We ran r²SCAN+rVV10 on the cubic SrF2(110)/tetragonal GeO2(110) interface and found that its work of separation is 0.692 J m-2, its minimum interfacial distance is 1.80 Å and its interface dipole potential step ΔV is -1.70 eV.
When the tetragonal LaOBr(001)/trigonal CaMg2N2(0001) interface is calculated with r²SCAN+rVV10, the work of separation is 0.281 J m-2, the minimum interfacial distance is 2.90 Å and the interface dipole potential step ΔV is -0.0309 eV.
When WC-type vanadium(III) nitride is calculated with r2SCAN, the mean atomic volume is 8 Å³ per atom. Experiment gives VN (Fm-3m) a volume of 8.77 Å³/atom (diffraction).
We ran r²SCAN with HSE06 band edges on CoSi2 deposited on ZnS(110) (remark: this method failed a lab check: a barrier's change between two contacts on one III–V crystal; this method failed a lab check: a barrier's change between two nitrides or other such compounds on Si or Ge) and found that its n-type SBH is 1.52 eV and its p-type SBH is 1.84 eV.
We ran r²SCAN+rVV10 on Fm-3m KI(100) on R-3m Bi2Se3(0001) and found that its work of separation is 0.214 J m-2, its minimum interfacial distance is 3.66 Å and its interface dipole potential step ΔV is -0.161 eV.
When Rh(111) on Al2O3(100) (β-gallia type) is calculated with r²SCAN+rVV10 (remark: this method failed a lab check: a work of adhesion's change between two substrates), the work of separation is 0.790 J m-2, the W_adh (upper limit 2 × metal surface energy) is 0.788 J m-2 and the angle of contact is 135 °.
When the orthorhombic BaPd(010)/cubic NaF(100) interface is calculated with r²SCAN+rVV10, the minimum interfacial distance is 2.85 Å and the interface dipole potential step ΔV is 1.15 eV.
We ran r2SCAN on Gd deposited on CdSe(0001) and found that its interface energy is -3.01 J m-2.
When NiZnAs (space group #216) is calculated with PBEsol, the total magnetic moment per atom is 0.0 μB per atom.
When TaC deposited on Ga2AsSb(001) is calculated with r2SCAN, the interface energy is 1.36 J m-2.
We ran r²SCAN+rVV10 on Sc(0001)/1L WSe2 (remark: the sheet didn't stay whole) and found that its rigid work of separation is 2.00 J m-2, its vertical separation d_z at the interface is 2.00 Å, its contact work function is 3.69 eV and its change in vacuum level upon adsorption of the 2D material is 0.316 eV.
We ran r²SCAN+rVV10 on Fm-3m La(111) on Fm-3m CaF2(111), fit 2 (remark: this method failed a lab check: work of separation) and found that its work of separation is 0.623 J m-2.
We ran r2SCAN on TiRu6Si5 (space group Cmmm) and found that its mean atomic volume is 13 Å³ per atom.
We ran a dielectric-dependent hybrid+SOC on the AgNbO3/CaSnO3 heterojunction (substrate: SrTiO3(001)) (remark: this method failed a lab check: barrier for electrons) and found that its conduction band lineup (CaSnO3 measured from AgNbO3) is 1.36 eV.
When Co2BeSi (space group #225) is calculated with r2SCAN, the total magnetic moment per atom is 0.0 μB per atom.
When the hexagonal BeO(11-20)/zinc-blende ZnTe(110) interface is calculated with r²SCAN+rVV10, the work of separation is 0.191 J m-2, the minimum interfacial distance is 3.17 Å and the interface dipole potential step ΔV is -0.0867 eV.